Computed values

r²SCAN+rVV10, corrected for spin-orbit coupling run on bismuth tellurium iodide (P3m1) finished: calculated E_gap = 0.35 eV [experimental value: optical gap = 0.45 eV (295 K, indirect edge, includes participating phonon energy, absorption edge)]
r²SCAN+rVV10 run on ZrSeS (P3m1) finished: calculated E_gap = 0.91 eV [experimental value: ZrSeS (P-3m1): band gap = 1.46 eV (single crystal, n-type, approximate)]
TASK run on chalcopyrite AgAlS2 (I-42d), on the r2SCAN structure finished: calculated E_gap = 3.65 eV [experimental value: band gap = 3.13 eV (single crystal, room-temperature gap)]
HSE06 hybrid DFT run on B3 beryllium selenide, r2SCAN-optimized structure finished: calculated E_gap = 3.49 eV [experimental value: band gap = 4.0 eV]
r²SCAN-L run on ferruccite (NaBF4) (Cmcm) finished: calculated E_gap = 8.58 eV
HSE06 hybrid DFT run on lanthanum oxide bromide (P4/nmm) finished: calculated E_gap = 5.49 eV [experimental value: band gap = 5.35 eV (powder, diffuse reflectance)]
G0W0 from HSE06 run on chalcopyrite cadmium germanium diphosphide, r2SCAN-optimized structure finished: calculated E_gap = 1.82 eV [experimental value: band gap = 1.72 eV (chalcopyrite)]
r2SCAN meta-GGA run on yttrium manganate (P6_3cm) finished: calculated E_gap = 0.96 eV [experimental value: optical gap = 1.35 eV (powder, absorption edge)]
HSE06 hybrid DFT run on CsCl-type thallium monobromide, r2SCAN+rVV10 optimized structure finished: calculated E_gap = 2.47 eV [experimental value: band gap = 2.68 eV (CsCl type)]
G0W0 from r²SCAN, plus r²SCAN's shift by spin-orbit coupling run on Cd1 Se4 Sn1 Tl2 (I-42m), r2SCAN+rVV10 optimized structure finished: calculated E_gap = 1.33 eV [experimental value: band gap = 1.39 eV (optical)]
r²SCAN0 run on Mn3O4 (I41/amd), on the r2SCAN+U structure finished: calculated E_gap = 3.82 eV
PBE+D3 run on Ca3 Li1 O6 Os1 (R-3c) finished: calculated E_gap = 0.81 eV